| compound | symmetry | theory | remark | result | measured |
|---|---|---|---|---|---|
| LiBa₄CuO₄(CO₃)₂ | I-42m | DFT-r2SCAN | - | highest phonon frequency ω_max 1485 cm^-1; highest zone-center longitudinal optical phonon frequency 1485 cm^-1; mean phonon frequency 400 cm^-1; Debye temp. (from avg. phonon frequency) 768 K; maximum phonon gap 311 cm^-1; zero-point energy 74.4 meV per atom | - |
| Na₅AgGe₂S₇ | C2/c | DFT-r2SCAN | - | highest phonon frequency ω_max 434 cm^-1; highest zone-center longitudinal optical phonon frequency 434 cm^-1; mean phonon frequency 182 cm^-1; Debye temp. (from avg. phonon frequency) 349 K; maximum phonon gap 69 cm^-1; zero-point energy 33.8 meV per atom | - |
| In₆WO₁₂ (indium tungsten oxide) | R-3 | DFT-r2SCAN | - | highest phonon frequency ω_max 821 cm^-1; mean phonon frequency 335 cm^-1; Debye temp. (from avg. phonon frequency) 642 K; maximum phonon gap 110 cm^-1; zero-point energy 62.3 meV per atom; constant-volume specific heat capacity at 298 K 0.349 J/g·K | - |
| SrCuScTe₂Se | Cmcm | r2SCAN+rVV10 | - | highest phonon frequency ω_max 253 cm^-1; highest zone-center longitudinal optical phonon frequency 253 cm^-1; mean phonon frequency 123 cm^-1; Debye temp. (from avg. phonon frequency) 237 K; maximum phonon gap 0 cm^-1; zero-point energy 22.9 meV per atom | - |
| Zr₂RuPtSb₂ (zirconium ruthenium platinum antimonide) | I-42d | DFT-r2SCAN | - | highest phonon frequency ω_max 256 cm^-1; highest zone-center longitudinal optical phonon frequency 252 cm^-1; mean phonon frequency 160 cm^-1; Debye temp. (from avg. phonon frequency) 307 K; maximum phonon gap 0 cm^-1; zero-point energy 29.8 meV per atom | - |
| barium tetrafluoroborate | C2/m | DFT-r2SCAN | - | highest phonon frequency ω_max 1217 cm^-1; highest zone-center longitudinal optical phonon frequency 1214 cm^-1; mean phonon frequency 427 cm^-1; Debye temp. (from avg. phonon frequency) 820 K; maximum phonon gap 235 cm^-1; zero-point energy 79.5 meV per atom | - |
| K₂HI | Pnma | r2SCAN+rVV10 | - | highest phonon frequency ω_max 743 cm^-1; highest zone-center longitudinal optical phonon frequency 743 cm^-1; mean phonon frequency 220 cm^-1; Debye temp. (from avg. phonon frequency) 422 K; maximum phonon gap 396 cm^-1; zero-point energy 40.9 meV per atom | - |
| Cr3Si-type Mo₃Sn | - | DFT-r2SCAN | - | highest phonon frequency ω_max 257 cm^-1; mean phonon frequency 181 cm^-1; Debye temp. (from avg. phonon frequency) 347 K; maximum phonon gap 0 cm^-1; zero-point energy 33.6 meV per atom; constant-volume specific heat capacity at 298 K 0.229 J/g·K | - |
| GaAlSe3 | Cc | r2SCAN+rVV10 | - | highest phonon frequency ω_max 430 cm^-1; highest zone-center longitudinal optical phonon frequency 430 cm^-1; mean phonon frequency 187 cm^-1; Debye temp. (from avg. phonon frequency) 358 K; maximum phonon gap 34 cm^-1; zero-point energy 34.7 meV per atom | - |
| Ca₂TeF₂ | I4/mmm | DFT-r2SCAN | - | highest phonon frequency ω_max 424 cm^-1; highest zone-center longitudinal optical phonon frequency 419 cm^-1; mean phonon frequency 198 cm^-1; Debye temp. (from avg. phonon frequency) 380 K; maximum phonon gap 0 cm^-1; zero-point energy 36.8 meV per atom | - |
| MnPdAs (manganese palladium arsenide) | P-62m | DFT-r2SCAN | - | highest phonon frequency ω_max 240 cm^-1; mean phonon frequency 126 cm^-1; Debye temp. (from avg. phonon frequency) 242 K; maximum phonon gap 15 cm^-1; zero-point energy 23.4 meV per atom; constant-volume specific heat capacity at 298 K 0.305 J/g·K | - |
| SrSiF | R-3m | DFT-r2SCAN | - | highest phonon frequency ω_max 387 cm^-1; mean phonon frequency 216 cm^-1; Debye temp. (from avg. phonon frequency) 414 K; maximum phonon gap 0 cm^-1; zero-point energy 40.1 meV per atom; constant-volume specific heat capacity at 298 K 0.502 J/g·K | - |
| zircon-type holmium orthovanadate | - | DFT-r2SCAN | - | highest phonon frequency ω_max 976 cm^-1; highest zone-center longitudinal optical phonon frequency 972 cm^-1; mean phonon frequency 387 cm^-1; Debye temp. (from avg. phonon frequency) 742 K; maximum phonon gap 267 cm^-1; zero-point energy 71.9 meV per atom | - |
| La(SeO₃)F | P2₁/m | DFT-r2SCAN | - | highest phonon frequency ω_max 879 cm^-1; highest zone-center longitudinal optical phonon frequency 879 cm^-1; mean phonon frequency 297 cm^-1; Debye temp. (from avg. phonon frequency) 569 K; maximum phonon gap 135 cm^-1; zero-point energy 55.2 meV per atom | - |
| BaMn₂O₄(O₂)₂ | Fddd | DFT-r2SCAN | - | highest phonon frequency ω_max 1147 cm^-1; highest zone-center longitudinal optical phonon frequency 1143 cm^-1; mean phonon frequency 393 cm^-1; Debye temp. (from avg. phonon frequency) 753 K; maximum phonon gap 423 cm^-1; zero-point energy 73.0 meV per atom | - |
| cuprous chromite | R-3m | r2SCAN+U | - | highest phonon frequency ω_max 745 cm^-1; highest zone-center longitudinal optical phonon frequency 744 cm^-1; mean phonon frequency 377 cm^-1; Debye temp. (from avg. phonon frequency) 724 K; maximum phonon gap 7 cm^-1; zero-point energy 70.2 meV per atom | - |
| AgZnGaTe3 | Cm | r2SCAN+rVV10 | - | highest phonon frequency ω_max 232 cm^-1; highest zone-center longitudinal optical phonon frequency 232 cm^-1; mean phonon frequency 120 cm^-1; Debye temp. (from avg. phonon frequency) 230 K; maximum phonon gap 17 cm^-1; zero-point energy 22.3 meV per atom | - |
| calcium tetrafluoroborate | C2/c | DFT-r2SCAN | - | highest phonon frequency ω_max 1176 cm^-1; highest zone-center longitudinal optical phonon frequency 1176 cm^-1 | - |
| niobium pentabromide | P-1 | r2SCAN+rVV10 | - | highest phonon frequency ω_max 316 cm^-1; highest zone-center longitudinal optical phonon frequency 315 cm^-1; mean phonon frequency 125 cm^-1; Debye temp. (from avg. phonon frequency) 240 K; maximum phonon gap 50 cm^-1; zero-point energy 23.3 meV per atom | - |
| chromium nitride | Cmcm | DFT-r2SCAN | - | highest phonon frequency ω_max 691 cm^-1; mean phonon frequency 423 cm^-1; Debye temp. (from avg. phonon frequency) 812 K; maximum phonon gap 0 cm^-1; zero-point energy 78.7 meV per atom; constant-volume specific heat capacity at 298 K 0.533 J/g·K | - |
| CaMg₃Si₄O₁₂ | C2 | DFT-r2SCAN | - | highest phonon frequency ω_max 1139 cm^-1; highest zone-center longitudinal optical phonon frequency 1126 cm^-1; mean phonon frequency 489 cm^-1; Debye temp. (from avg. phonon frequency) 938 K; maximum phonon gap 151 cm^-1; zero-point energy 90.9 meV per atom | - |
| LiBaAgGeS₄ | I-4 | DFT-r2SCAN | - | highest phonon frequency ω_max 420 cm^-1; highest zone-center longitudinal optical phonon frequency 420 cm^-1; mean phonon frequency 196 cm^-1; Debye temp. (from avg. phonon frequency) 376 K; maximum phonon gap 76 cm^-1; zero-point energy 36.4 meV per atom | - |
| dibarium silicide | Pnma | DFT-r2SCAN | may be too low, without LO-TO splitting | highest phonon frequency ω_max 227 cm^-1 | - |
| In2SnS | I-42d | r2SCAN+rVV10 | may be too low, without LO-TO splitting | highest phonon frequency ω_max 251 cm^-1 | - |
| rock-salt LiCl | Fm-3m | DFT-r2SCAN | - | highest phonon frequency ω_max 403 cm^-1; highest zone-center longitudinal optical phonon frequency 400 cm^-1; mean phonon frequency 195 cm^-1; Debye temp. (from avg. phonon frequency) 375 K; maximum phonon gap 0 cm^-1; zero-point energy 36.3 meV per atom | zone-centre LO phonon = 398 cm⁻¹ (NaCl type, infrared reflectivity oscillator fit), Debye temperature = 398 K (300 K, from elastic constants, elastic origin inferred) |
| Mn₃SnGe₂ (manganese tin germanide) | P6/mmm | DFT-r2SCAN | - | highest phonon frequency ω_max 320 cm^-1 | - |
| TaVO5 | P4/n | DFT-r2SCAN | - | highest phonon frequency ω_max 1040 cm^-1; highest zone-center longitudinal optical phonon frequency 1028 cm^-1; mean phonon frequency 396 cm^-1; Debye temp. (from avg. phonon frequency) 760 K; maximum phonon gap 172 cm^-1; zero-point energy 73.7 meV per atom | - |
| Zr₄O₅N₂ | I4cm | DFT-r2SCAN | - | highest phonon frequency ω_max 767 cm^-1; mean phonon frequency 377 cm^-1; Debye temp. (from avg. phonon frequency) 724 K; maximum phonon gap 15 cm^-1; zero-point energy 70.2 meV per atom; constant-volume specific heat capacity at 298 K 0.434 J/g·K | - |
| NaAlGe (sodium aluminum germanide) | P4/nmm | DFT-r2SCAN | may be too low, without LO-TO splitting | highest phonon frequency ω_max 356 cm^-1 | - |
| MgTi₂O₄ (magnesium titanium oxide) | I4₁/a | r2SCAN+U | - | highest phonon frequency ω_max 713 cm^-1; highest zone-center longitudinal optical phonon frequency 713 cm^-1; mean phonon frequency 383 cm^-1; Debye temp. (from avg. phonon frequency) 734 K; maximum phonon gap 8 cm^-1; zero-point energy 71.2 meV per atom | - |
| NbFeAs (niobium iron arsenide) | Pnma | DFT-r2SCAN | - | highest phonon frequency ω_max 296 cm^-1; mean phonon frequency 182 cm^-1; Debye temp. (from avg. phonon frequency) 350 K; maximum phonon gap 0 cm^-1; zero-point energy 33.9 meV per atom; constant-volume specific heat capacity at 298 K 0.311 J/g·K | - |
| BaMnS3 | P63/mmc | DFT-r2SCAN | has imaginary modes; may be too low, without LO-TO splitting | highest phonon frequency ω_max 362 cm^-1 | - |